Computed values

* CsCl-type HK (space group No. 221), (001) biaxial strain, ε = -1.2%: DFT (PBEsol) volume 18.1 Å³ per atom [experiment: unstrained HK (Fm-3m): volume 23.15 Å³/atom (diffraction)]
* Cu4OS3 (space group No. 121): DFT (r2SCAN) volume 15.7 Å³ per atom
* O2Si (space group No. 82): DFT (PBEsol) volume 16.1 Å³ per atom [experiment: O2Si (P3121): volume 12.58 Å³/atom (diffraction)]
* Hf2Nb2Zn (space group No. 139): DFT (r2SCAN) volume 18.8 Å³ per atom
* CaS2Sn (space group No. 123): PET-MAD-S 1.6 (machine-learned potential) volume 24.1 Å³ per atom
* Al2AsIn2PSb2 (space group No. 8), [100] axis strained uniaxially by -1%: DFT (r2SCAN) volume 27.9 Å³ per atom
* BeCdSe2 (space group No. 115): rVV10 volume 23.2 Å³ per atom
* SSeSi (space group No. 46), (010) biaxial strain, ε = +2%: PET-OMAD-S+D3(BJ) (machine-learned potential) (remark: doubtful: it relaxed to a cell whose proportions differ from the given one's by over 8%) volume 23.8 Å³ per atom